Calculated properties

[rSCAN] Sc3NiAl3Si2 in P-62m: density of states within about 0.2 eV of the Fermi energy = 0.414 states/eV per atom
[r2SCAN meta-GGA] PbHg2ZnTe4 in Pmm2: electron effective mass = 0.17 m_0
[r2SCAN meta-GGA] Y3PdAg2 in P4/mmm: density = 7.088 g cm⁻³, average distance from each atom to its closest neighbor = 3.084 Å, cell parameter a = 3.565 Å, cell parameter along the c axis = 10.86 Å, mean radius of the first coordination shell around the yttrium site = 3.258 Å
[r2SCAN meta-GGA] AgTlTe in Cmcm: formation energy = -0.25 eV per atom [lab value: AgTlTe (Pnma): formation enthalpy = -62.8 kJ/mol (298 K, EMF)]
[r2SCAN+SOC] Ti3VAl2N2 in P3m1: formation energy = -1.19 eV per atom
[DFT (PBEsol)] Ti4VC4 in I4/m: bulk modulus K = 224 GPa
[AM05] La6Cu3Ni in Amm2, -0.5% uniaxial strain along [010]: density of states within about 0.2 eV of the Fermi energy = 1.093 states/eV per atom
[r2SCAN meta-GGA] Cd2Zn3Se4Te in R3m: lowest optical-branch frequency at the BZ center (negative for an imaginary mode) = 21.59 1/cm
[HSE06 hybrid DFT] Ti3Mo2Pt in P4/mmm: average volume per atom = 15.5 Å³/atom
[DFT-LDA] 2H-VSe2: spin polarization P close to the Fermi level = -17.29 %, highest spin moment of any atom = 0.569 μ_B
[SOGGA] SnGe in Pmma: average volume per atom = 28.2 Å³/atom
[HSE06+D3(BJ)] 3R-NbS2, +1% biaxial strain in the (0001) plane: lowest optical-branch frequency at the BZ center (negative for an imaginary mode) = 233.2 1/cm
[DFT-LDA] ZnGa2SeSTe2 in P1: calculated band gap Eg = 1.25 eV
[PET-MAD-S 1.6 (machine-learned potential)] Hg2ZnSTe2 in Cm: formation energy = -0.36 eV per atom
[r2SCAN meta-GGA] BaMgCu2 in R-3m, on the lattice of BaMgAu2: density of states within about 0.2 eV of the Fermi energy = 0.542 states/eV per atom, mean Fermi velocity ⟨vF⟩ = 5.697 10⁵ m/s
[DSH] InGa2AlO6 in R-3: calculated minimum direct energy gap = 6.097 eV